1. rhombohedral NaAlS2 (R3m): DFT-HSE06 E_f -1.2 eV/atom
2. rhombohedral indium monoselenide, +2.4% (10-10) biaxial strain, out-of-plane dimension fixed: HSE06+D3 average nearest-neighbor distance 2.646 Å, shortest Se nearest-neighbour distance 2.646 Å, longest Se bond length in the first coordination shell 2.658 Å
3. rhombohedral Hf3SnSe8 (R-3m): r²SCAN+D3(BJ) E_f -1.2 eV/atom
4. monoclinic C9H3Cl2NO2S (C2/c): PET-OMAD-S+D3(BJ) (machine-learned potential) average volume per atom 13 Å^3/atom; vs expt.: volume = 13.11 Å³/atom (120 K, diffraction)
5. monoclinic RuSe4 (C2/m), +3% (001) biaxial strain, out-of-plane dimension fixed: DFT (LDA) density of states within about 0.2 eV of the Fermi energy 0.323 states/eV per atom
6. C7H5P (Pc), at 0.5 GPa: r²SCAN+rVV10 theoretical minimum direct band gap 3.406 eV
7. trigonal ordered HfSSe0.75Te0.25 (P3m1): HSE06+D3(BJ) theoretical bandgap energy 0.0 eV
8. monoclinic sodium manganese dioxide (P2/c): DFT-PBEsol total magnetic moment per atom 0.0 μB/atom
9. wurtzite magnesium sulfide, starting from the wurtzite structure: DFT-r2SCAN average volume per atom 23 Å^3/atom; vs expt.: MgS (Fm-3m): volume = 17.61 Å³/atom (diffraction)
10. rhombohedral Mg3SnSeTe3 (R3m): HISS theoretical minimum direct band gap 1.769 eV
11. cubic Ni4CuIn (F-43m): MACE-MPA-0 (machine-learned potential) arithmetic mean of the Voigt and Reuss shear moduli 52.55 GPa, VRH Young's modulus 141.1 GPa, C11 205.5 GPa, C12 120.9 GPa, C44 60.72 GPa, Hill-averaged Poisson ratio 0.342
12. tetragonal Sn2ZrO4 (P42/mbc), constrained to the Sn2TiO4 lattice: DFT-r2SCAN C11 93.96 GPa, C12 106.6 GPa, C13 55.54 GPa, C33 221.0 GPa, C44 -0.22 GPa